DFT results

Within DFT-r2SCAN, Nb3Rh (Pm-3n) is found to have a lattice constant a of 5.146 Å, a density of 9.300 g/cm³, a mean distance to the nearest neighbour of 2.649 Å and a mean distance from Rh to its 12 nearest neighbours of 2.877 Å. Experiment gives it a = 5.115 Å (diffraction).
8H-SiC ((0001) plane strained biaxially by +0.5%) was studied in DFT-r2SCAN, where its lattice constant a equals 3.094 Å, its lattice constant c equals 20.11 Å, its density equals 3.195 g/cm³, its mean distance to the nearest neighbour equals 1.889 Å, its shortest distance from Si to its first shell of neighbours equals 1.888 Å and its longest distance from Si to its first shell of neighbours equals 1.894 Å. When unstrained SiC (4H, P63mc) is measured, the density is 3.2 g/cm³. When unstrained SiC (8H1 (ccch stacking), P63mc) is measured, a = 3.079, c = 20.147 Å.